Benchmark for K2Pd3US6 (Fmmm)

Volume: calculated: r2SCAN 24.27 Å³/atom | lab: 23.55 Å³/atom (89 K, diffraction)